According to SevenNet-0 (machine-learned potential), Li$_2$TaNbS$_6$ (R-3) has a volume of 19.0 Å3/atom.
According to PET-OMAD-S (machine-learned potential), Zn$_4$Te$_3$S (Cc) (ordered P1 structure with 42% unlike-atom pairs) has a volume of 25.6 Å3/atom.
According to DFT-LDA, Sc$_2$InGaS$_6$ (P-6m2) has a volume of 21.3 Å3/atom.
At the TPSS level, InGaN$_2$ (P4/mmm) (at 10 GPa) shows a volume of 10.9 Å3/atom.
According to SevenNet-0 (machine-learned potential), SbS (P6$_3$/mmc) has a volume of 22.9 Å3/atom.
According to GGA-PBE, In$_3$As$_2$Sb (Cm) has a volume of 31.9 Å3/atom.
According to GGA-PBEsol, Ni$_4$SiGe$_3$ (Pm) (at 1.5 GPa) has a volume of 12.7 Å3/atom.
At the SevenNet-l3i5 (machine-learned potential) level, Cd$_2$SeTe (P-4m2) shows a volume of 33.1 Å3/atom.
According to r²SCAN, Ni$_8$GeSi$_7$ (Pm) (+1.5% axial strain in the [100] direction) has a volume of 12.1 Å3/atom.
According to GGA-PBE, Pt$_2$PdNiSi$_4$ (Pm) has a volume of 14.5 Å3/atom.
At the GGA-PBEsol level, MgCdSnGeO$_6$ (R3) (-1.5% isotropic strain within the (0001) plane) shows a volume of 10.8 Å3/atom.
At the GGA-PBEsol level, diamond-cubic Ge (Fd-3m) shows a volume of 22.8 Å3/atom. As measured, it has a volume of 22.63 Å³/atom (diffraction).
At the MACE-MPA-0 (machine-learned potential) level, SrCuOTe (Cmcm) (remark: doubtful: it relaxed to a cell whose proportions differ from the given one's by over 8%) shows a volume of 25.7 Å3/atom.
According to MACE-MPA-0+D3(BJ) (machine-learned potential), HfZrSi$_2$O$_8$ (Cmm2) has a volume of 10.1 Å3/atom.
At the GFN1-xTB (tight binding) level, InGa$_2$P$_3$ (I-4m2) (+0.75% isotropic strain within the (110) plane) shows a volume of 23.6 Å3/atom.
According to optB86b-vdW, WMoN2 (Pmm2) (-2% biaxial strain in the (100) plane) has a volume of 9.9 Å3/atom.